compound  space group  observed  functional  cell volume per atom [Å³ per atom]
CaZnN  P4/nmm  -  DFT-PBEsol  15
InTlCa  P6_3mc  -  DFT-r2SCAN  28
Tl2Pd3Te2  R-3m  -  DFT-r2SCAN  23
tetragonal LiYO2  I41/amd  LiYO2 (P21/c): volume = 12.87 Å³/atom (diffraction)  DFT-PBEsol  13
PbRb2O3  Cmc2_1  volume = 20.34 Å³/atom (diffraction)  DFT-HSE06  21
ZnLaPO  P3m1  -  DFT-r2SCAN  18
BaSbO3  Fm-3m  -  r2SCAN+rVV10  15
dilithium sulfide  Fm-3m  volume = 15.62 Å³/atom (diffraction)  DFT (LDA)  14
Zn5Mg4Ca2  Ibam  -  DFT-PBEsol  20
Zn4AsTe2Br  I-4  -  r2SCAN+rVV10  26
YBe2Al2  Imma  -  DFT-r2SCAN  16
Co2LiP2  I4/mmm  -  DFT-r2SCAN  12
brannerite-type zinc metavanadate  -  ZnV2O6 (C2): volume = 11.07 Å³/atom (diffraction)  DFT-r2SCAN  11
YNb4TcRu4  P4/mmm  -  DFT-r2SCAN  17
Sn4YYb  Amm2  -  DFT-r2SCAN  26
YAgCs2F6  Fm-3m  -  DFT-HSE06  20
Bi3CuCa5  P6_3/mcm  -  r2SCAN+rVV10  29
Hf4C3Cl2  P-3m1  -  r2SCAN+rVV10  15
Ni2BeSi  P4/mmm  -  DFT-r2SCAN  10
Si2PF11  Cm  -  r2SCAN+rVV10  15
RhRuTc6  Pmm2  -  DFT-r2SCAN  14
HgMgPO4  P-1  -  DFT-r2SCAN  14
copper monochloride  P-3m1  CuCl (P63mc): volume = 21.25 Å³/atom (diffraction)  DFT-r2SCAN  20
GaBr3Cl6  R32  -  rev-vdW-DF2  32